{"formula": "ZnO", "sg": "P42/mnm", "xc": "DFT-PBE", "calculated bandgap [eV]": 0.9, "measured": "ZnO (phase not stated): band gap 3.35 eV (bulk literature value)"}
{"formula": "orthorhombic Pb2SbNbO6", "sg": "No. 38", "xc": "DFT-r2SCAN", "me* [mₑ]": 0.64}
{"formula": "PbSi3C3Sn", "sg": "P3m1", "case": "+1.6% biaxial strain in the (0001) plane, other dimensions held", "xc": "optB88-vdW", "remark": "doubtful: the k-mesh, or the interpolation on it, may be too coarse", "density of states N(E) averaged over approximately EF ± 0.2 eV [states/eV per atom]": 0.218}
{"formula": "tetragonal Cs6CdZnBr10", "sg": "No. 121", "case": "+1% biaxial strain parallel to (001)", "xc": "PBE+D3", "calculated direct band gap [eV]": 3.293}
{"formula": "tetragonal Fe3Co2Mn7", "sg": "No. 115", "xc": "DFT-PBEsol", "volume [Å3/atom]": 10}
{"formula": "monoclinic Hf6TaB7", "sg": "No. 12", "case": "constrained to the Hf6TaC7 lattice", "xc": "DFT-PBE", "mean distance to the closest neighbouring atom [Å]": 2.289, "mean B-site bond distance (CN = 6) [Å]": 2.310}
{"formula": "magnesium iodide", "case": "free-standing 2D crystal, +1.6% in-plane uniaxial strain perpendicular to the shortest lattice vector, other dimensions fixed", "xc": "vdW-DF-cx", "ionization potential (IP) [eV]": 6.3}
{"formula": "monoclinic LiAgF2", "sg": "No. 12", "xc": "DFT-PBEsol", "enthalpy of formation [eV per atom]": -1.9}
{"formula": "rhombohedral Sc2In2GaN5", "sg": "No. 160", "xc": "MACE-MPA-0 (machine-learned potential)", "volume [Å3/atom]": 12}
{"formula": "Ag", "sg": "Fm-3m", "case": "at 7.5 GPa", "xc": "GFN1-xTB (tight binding)", "volume [Å3/atom]": 18, "measured": "Ag (Fm-3m) at ambient pressure: volume 17.06 Å³/atom (diffraction)"}
{"formula": "orthorhombic ReMo3Te8", "sg": "No. 44", "xc": "DFT-PBE", "calculated bandgap [eV]": 0.0}
{"formula": "trigonal SnTiS2Se2", "sg": "No. 156", "case": "+0.5% biaxial strain parallel to (0001)", "xc": "rVV10", "elastic strain energy [meV atom⁻¹]": 0.481, "average in-plane normal stress (+ tensile, − compressive) [GPa]": 0.655}
{"formula": "monoclinic GaAl3AsSb3", "sg": "No. 8", "case": "+2% biaxial strain parallel to (100)", "xc": "PET-OMAD-S (machine-learned potential)", "elastic strain energy [meV atom⁻¹]": 7.631, "average in-plane normal stress (+ tensile, − compressive) [GPa]": 2.176}
{"formula": "orthorhombic SnSi2", "sg": "No. 74", "xc": "DFT-PBE", "density of states N(E) averaged over approximately EF ± 0.2 eV [states/eV per atom]": 0.126}
{"formula": "orthorhombic Ba2SrTi3O9", "sg": "No. 38", "case": "-2.4% biaxial strain parallel to (001)", "xc": "DFT-PBEsol", "maximum first-shell bond length around strontium [Å]": 2.971, "(001) out-of-plane strain [%]": 1.584}
{"formula": "monoclinic Ta2Nb3N5", "sg": "No. 12", "xc": "optB86b-vdW", "density of states N(E) averaged over approximately EF ± 0.2 eV [states/eV per atom]": 0.364}